Computed values

| formula | symmetry | system | functional | remark | result | observed |
|---|---|---|---|---|---|---|
| C3H5N9 | P-1 | -1% biaxial strain in the (001) plane | rVV10 | - | E(ε) − E(0) 0.331 meV atom⁻¹; ⟨σ∥⟩ (tension positive) -0.552 GPa | - |
| Ni2Pt3Co2 | No. 107 | +2.4% uniaxial strain along [110] | HSE06 hybrid DFT | - | cell volume per atom 13.6 Å³ per atom | - |
| C24H18N6 | No. 2 | - | r2SCAN+D3(BJ) | without LO-TO splitting | highest optical phonon frequency at Γ 3302 cm-1 | - |
| IrNb | No. 62 | - | r2SCAN meta-GGA | - | cell volume per atom 16.1 Å³ per atom | IrNb (P4/mmm): volume = 15.67 Å³/atom (diffraction) |